| Crystal | Space group | Theory | V/N [Å³/atom] | experiment |
|---|---|---|---|---|
| SbAsTe3 | P2_1/m | r²SCAN+rVV10 | 30.6 | - |
| Pd16B3 | C2/c | DFT (r2SCAN) | 13.9 | - |
| Tc2HgO8 | P-3 | vdW-DF3-opt2 | 17.5 | - |
| Li3ScTiV3Co5Ge5 | P1 | r²SCAN+rVV10 | 12.6 | - |
| HfNb3O6 | R-3 | hybrid DFT (HSE06) | 13.9 | - |
| HfTiTa3Nb3 | R-3m | DFT (r2SCAN) | 18.3 | - |
| Ge2Sb2S7 | Fdd2 | DFT (r2SCAN) | 36.1 | - |
| Ti5B12O26 | C2 | r²SCAN+U | 8.2 | - |
| Na2Cr3Hf4Si3O24 | P1 | DFT (r2SCAN) | 15.5 | - |
| CuMnAs | Pnma | DFT (r2SCAN) | 15.2 | - |
| Pb3SrO | P4/nmm | DFT (r2SCAN) | 26.2 | - |
| Au4Ag3Pd5 | Pmm2 | DFT (r2SCAN) | 16.3 | - |
| Sr2CsI5 | I4/mcm | hybrid DFT (HSE06) | 44.2 | - |
| NaSiAsTe | Pca2_1 | DFT (r2SCAN) | 27.5 | - |
| Mo3VTi4C8 | R-3m | DFT (PBEsol) | 9.8 | - |
| CS2 | Cmce | rev-vdW-DF2 | 25.5 | - |
| Sc2TcRu | Fm-3m | DFT (r2SCAN) | 16.6 | - |
| Mo3V2H | I-4m2 | DFT (PBEsol) | 12.4 | - |
| YLuO3 | P6_3/mmc | DFT (r2SCAN) | 14.6 | - |
| WC-type ZrS | P-6m2 | r²SCAN+rVV10 | 17.8 | ZrS (P4/nmm): volume = 19.88 Å³/atom (diffraction) |
| Bi2Te3 | P6_3/mmc | vdW-DF-cx | 34.0 | Bi2Te3 (R-3m): volume = 33.95 Å³/atom (diffraction) |
| MoSe2 | P63mc | r²SCAN+rVV10 | 20.6 | - |
| RaIn4Se7 | Pmn21 | DFT (r2SCAN) | 31.0 | - |
| Zn3GaAl4 | R-3m | DFT (PBEsol) | 15.6 | - |
| MgTe | Fm-3m | DFT (r2SCAN) | 26.3 | MgTe (P63mc): volume = 33.00 Å³/atom (diffraction) |
| chalcopyrite ZnSiP2 | - | hybrid DFT (HSE06) | 19.1 | - |
| SnAl2ZnAs4 | I-4 | DFT (r2SCAN) | 24.0 | - |
| NiFe3SrP12 | R-3 | DFT (r2SCAN) | 14.1 | - |
| Zn9Rb4Sb14 | C2/c | hybrid DFT (HSE06) | 30.3 | - |
| Cd4Ti5C3 | R-3m | DFT (r2SCAN) | 15.1 | - |
| CdSc2C | P4/nmm | DFT (PBEsol) | 17.0 | - |
| SnLuSe | P4/nmm | rev-vdW-DF2 | 24.1 | - |